[PBEsol+DMFT] LaPdMnGe2 in I-4m2, +1% biaxial strain in the (110) plane: theoretical energy gap = 0.00 eV
[PBEsol] Sr2Ga2Al2TeS7 in Cm, +1.2% uniaxial strain along [100]: theoretical energy gap = 2.62 eV
[M06-HF] indium monoxide in I4/mmm, No. 139, pressure: 8 GPa: theoretical energy gap = 8.10 eV
[LDA] ZrNiCu4 in F-43m, on the lattice of ZrAuCu4: theoretical energy gap = 0.00 eV
[HSE12s] HgBe4SSe4 in R3m, No. 160: theoretical energy gap = 1.61 eV
[HSE06] CsPbInCl6 in P312, No. 149, -1.6% axial strain in the [11-20] direction: theoretical energy gap = 4.58 eV
[HSE06] KNaCu2Se2 in P-3m1, -2% biaxial strain in the (0001) plane: theoretical energy gap = 1.22 eV
[LDA] indium monosulfide in R-3m, No. 166, -1% isotropic strain within the (0001) plane: theoretical energy gap = 0.83 eV [experiment: unstrained InS (Pnnm): band gap 1.9 eV (single crystal, 300 K, optical measurements)]
[GW (G0W0@HSE06)] NaLiTiF6 in P312: theoretical energy gap = 9.96 eV
[HSE06] MgHfPtZn in F-43m, No. 216, +0.75% isotropic strain within the (001) plane: theoretical energy gap = 0.00 eV
[DD-RSH-CAM] Cs2ScGaTe4 in C2: theoretical energy gap = 3.37 eV
[LDA] ordered W0.75Mo0.25SO in Pm, No. 6, -1% axial strain in the [100] direction: theoretical energy gap = 0.75 eV
[r²SCAN] Cu10InSn in C2/m, No. 12: theoretical energy gap = 0.00 eV
[HSEsol] CaYCuAl in F-43m: theoretical energy gap = 0.00 eV
[B3PW91] Cu2GaBTe4 in I-4, No. 82: theoretical energy gap = 1.96 eV
[LDA] MgGa2HfO6 in R3, No. 146: theoretical energy gap = 3.62 eV
[M05] Ca2ThTe4 in Cmmm, No. 65: theoretical energy gap = 2.90 eV
[LDA] SrRuO3 in I4/mcm: theoretical energy gap = 0.00 eV [experiment: SrRuO3 (Pnma): band gap 0 eV (a metal, no gap)]
[DD-RSH-CAM] NaBO2 in Cmc21, -3% uniaxial strain along [010]: theoretical energy gap = 9.30 eV
[PBEsol+DMFT] half-Heusler HfRhSb in F-43m: theoretical energy gap = 1.02 eV
[r2SCAN+rVV10] WRu2Ni in P4/mmm, No. 123, in the unit cell of NbRu2Ni: theoretical energy gap = 0.00 eV
[PBEsol+D3(BJ)] ordered In1.5Ga0.5S2Te in Cm, No. 8: theoretical energy gap = 0.00 eV
[B3PW91] SrSe2 in C2/c, No. 15: theoretical energy gap = 1.90 eV
[DSH] MgZn4S3Se2 in R3m: theoretical energy gap = 3.29 eV